{"compound": "cubic Pb2TiSnO6", "space_group": "Fm-3m", "method": "mBJ", "calculated bandgap energy [eV]": 3.2}
{"compound": "CuGaTe2", "space_group": "C2/m", "system": "on the lattice of CuInTe2", "method": "rSCAN", "density of states within about 0.2 eV of the Fermi energy [states/eV per atom]": 0.677, "⟨vF⟩ [10⁵ m/s]": 5.700}
{"compound": "monoclinic TaNbO5", "space_group": "P2/m", "system": "+1.5% biaxial strain in the (001) plane, other dimensions held", "method": "DFT-PBEsol", "E_strained − E_unstrained [meV/atom]": 9.599, "mean biaxial stress (tension positive) [GPa]": 7.673}
{"compound": "purple plague (gold dialuminide)", "system": "+1.5% uniaxial strain along [001], other dimensions held", "method": "PET-OMat-S (machine-learned potential)", "remark": "without LO-TO splitting", "highest phonon wavenumber at q = 0 (without LO–TO splitting) [cm^-1]": 225}
{"compound": "monoclinic Hg11Ga4P4Cl16", "space_group": "C2/m", "system": "+2% uniaxial strain along [001]", "method": "DFT (LDA)", "E_strained − E_unstrained [meV/atom]": 0.797, "σ_uniaxial (tensile > 0) [GPa]": 0.483}
{"compound": "orthorhombic V3N5", "space_group": "Cmcm", "method": "revPBE", "density of states within about 0.4 eV of the Fermi energy [states/eV per atom]": 0.127}
{"compound": "monoclinic FeRh6B3", "space_group": "Cm", "experiment": "FeRh6B3 (alloy, P63mc): saturation moment per atom 0.36 μB (magnetisation measurement)", "method": "DFT-PBE", "magnetization M [μB/atom]": 0.4}
{"compound": "trigonal CdMgSSe", "space_group": "P3m1", "system": "+0.75% biaxial strain in the (0001) plane", "method": "DFT-PBE", "total (electronic + ionic) dielectric constant": 9}